Within HSE06 hybrid DFT, LiAsO3 [C2/c] is found to have a calculated smallest direct gap of 5.45 eV.
CaB2O4(I) was studied in r2SCAN meta-GGA, where its calculated smallest direct gap equals 6.15 eV.
Within HSE06 hybrid DFT, NaHS [P21/m, monoclinic] is found to have a calculated smallest direct gap of 4.49 eV.
LaSeF [P63/mmc] was studied in HSE06 hybrid DFT, where its calculated smallest direct gap equals 2.63 eV. Experiment gives LaSeF (P63/mmc) a band gap of 2.81 eV (powder, diffuse reflectance).